{"compound": "orthorhombic ScGaAlN3", "space_group": "Imm2", "system": "+2% (001) biaxial strain", "method": "PET-MAD-S 1.6+D3(BJ) (machine-learned potential)", "E(ε) − E(0) [meV per atom]": 12.88, "mean in-plane stress (negative in compression) [GPa]": 10.39}
{"compound": "rhombohedral Ga2NP", "space_group": "R3m", "system": "external pressure of 12 GPa", "method": "BLYP", "DOS within ~0.2 eV of EF [states/eV per atom]": 0.069}
{"compound": "cubic CdHg3Se4", "space_group": "P-43m", "system": "-1.5% (001) biaxial strain", "method": "PBEsol", "V/N [Å³/atom]": 28.6}
{"compound": "8H-zinc sulfide", "method": "LDA", "calculated band gap [eV]": 1.99, "expt.": "band gap 3.83 eV (8H)"}
{"compound": "hexagonal YTaP2Cl2", "space_group": "P-6m2", "method": "r2SCAN+D3(BJ)", "V/N [Å³/atom]": 20.6}
{"compound": "tetragonal La2CdSiO6", "space_group": "P4/mmm", "method": "MACE-MPA-0 (machine-learned potential)", "min. optical phonon freq. at Γ (imag. as negative) [cm-1]": -391.3}
{"compound": "hexagonal tantalum digermanide (TaGe2)", "space_group": "P6_222", "method": "LDA", "remark": "doubtful: it includes the strain energy of another functional's geometry", "total energy with respect to the MoSi2 structure type [meV per atom]": -50.87}
{"compound": "trigonal silica (SiO2)", "space_group": "P3_121", "system": "external pressure of 5 GPa", "method": "PBE", "V/N [Å³/atom]": 11.9, "expt.": "SiO2 (P3221) at ambient pressure: volume 12.56 Å³/atom (diffraction)"}
{"compound": "HfSn3O8", "space_group": "Pmmm", "system": "at 3 GPa", "method": "PBEsol", "mh* (harmonic average over directions) [m0]": 0.965}
{"compound": "AgZn2GaO4", "space_group": "P2/m", "system": "at 2 GPa", "method": "PBEsol", "me* [m0]": 0.42}
{"compound": "rhombohedral Ga4SeTe5", "space_group": "R-3m", "method": "LDA", "calculated band gap [eV]": 0.00}
{"compound": "W7Ta", "space_group": "P-4m2", "method": "PET-OMat-S (machine-learned potential)", "Voigt–Reuss–Hill shear modulus [GPa]": 117.1, "VRH Young's modulus [GPa]": 307.5, "elastic stiffness c11 [GPa]": 526.5, "elastic stiffness c12 [GPa]": 148.2, "elastic stiffness c13 [GPa]": 150.6, "elastic stiffness c33 [GPa]": 508.5}
{"compound": "rhombohedral MgCdSn2O6", "space_group": "R3", "method": "PBE+D3", "calculated band gap [eV]": 1.54}
{"compound": "monoclinic Al4P2AsSb", "space_group": "Cm", "method": "PBE+D3", "remark": "doubtful", "me* [m0]": 0.34}
{"compound": "cubic CuV2S4", "space_group": "Fd-3m", "system": "external pressure of 1.5 GPa", "method": "PET-OMat-S (machine-learned potential)", "V/N [Å³/atom]": 16.9}
{"compound": "Si3N2P2", "space_group": "Pm", "method": "MACE-MPA-0 (machine-learned potential)", "V/N [Å³/atom]": 14.0}